Calculated properties

compound; symmetry; functional; remark; calculated electronic band gap [eV]; experiment
2H-SnS2; #164; GW (G₀W₀@PBE); doubtful: the step to a band edge, which was taken from another method's bands, may not hold here; 1.9; band gap = 2.25 eV (2H polytype, hexagonal layered, single crystal, 300 K, FTIR optical absorption)
zincblende CuCl; -; PBEsol0; -; 2.4; band gap = 3.4 eV (direct)